Simulation summary

Calculations on InAlS2 (C2/c) with r2SCAN meta-GGA yield an elastic Debye temperature of 200.9 K.
With SCAN, we obtain for Ba$_2$KO$_6$Re (Fm-3m, #225) a formation energy of -2.4 eV per atom.
With DFT (PBEsol), we obtain for EuGe2-type BaSi$_2$ ((11-20)-plane biaxial strain: -2.25%) (remark: doubtful: two programs disagree under PBEsol) a resistivity at 300 K of 28 μΩ cm.
With PET-OMat-S (machine-learned potential), we obtain for AgAuO$_4$Sr$_2$ (C2/m, #12) (+1% equibiaxial strain in (100), other strain components zero) a lowest optical phonon at the zone centre (negative if imaginary) of 52.75 cm⁻¹.
With rMS-RPBEl, we obtain for CrIr$_2$Ru$_4$Ti (Cmmm, #65) a formation energy of -0.2 eV per atom.
With PET-MAD-S 1.6 (machine-learned potential), we obtain for ZnMoSe4 (P2/c) (remark: without LO-TO splitting) a highest zone-center phonon frequency of 280 cm⁻¹.
With r2SCAN meta-GGA, we obtain for Ta2PtAl3 (P63/mmc) a density of 11.47 g/cm³, a mean distance to the nearest neighbour of 2.628 Å, a lattice constant a of 5.162 Å, a lattice constant c of 8.002 Å and a mean distance from the Pt site to its 6 nearest neighbours of 2.518 Å.
With AM05, we obtain for BaCu4As2 (R-3m) a volume of 18 Å³ per atom. When BaCu4As2 (R-3m) is measured, the volume is 18.09 Å³/atom (diffraction).
With PET-OMAD-S+D3(BJ) (machine-learned potential), we obtain for In2Ga2TeS5 (Cm) a bulk modulus of 44 GPa.
Calculations on NVW (P2/m, #10) with PBEsol+DMFT yield a largest lasting moment of a d shell in the paramagnet of 0.186 μB, a largest instantaneous moment of a d shell of 1.768 μB and a mass enhancement of the quasiparticles of 1.208.
Calculations on MgPb$_2$S$_3$ (P-3m1, #164) with DFT (PBEsol) (remark: without LO-TO splitting) yield a highest zone-center phonon frequency of 279 cm⁻¹.
Calculations on brownmillerite Ba$_2$In$_2$O$_5$ (uniaxially strained by +2.4% along [100], zero transverse strain) with DFT (PBEsol) yield a lowest optical phonon at the zone centre (negative if imaginary) of 74.84 cm⁻¹.
Calculations on tetragonal CuO$_2$Sr (+0.75% strain applied along the [100] axis) with DFT-LDA yield a density of states within about 0.2 eV of the Fermi level of 0.181 states/eV per atom and a mean Fermi velocity of 6.695 10⁵ m/s.
With DFT (PBEsol), we obtain for WPd2 (Immm) a transverse speed of sound in a polycrystal of 2.851 km/s and an elastic Debye temperature of 388.1 K.
With TASK, we obtain for stannite CuInMn$_2$Se$_4$ ((001)-plane biaxial strain: -2.25%) a largest spin moment on one atom of 4.419 μB.
Calculations on HgSc2Se2Te2 (C2) (-1.5% biaxial strain in the (001) plane) with DFT (PBEsol) yield a volume of 31 Å³ per atom.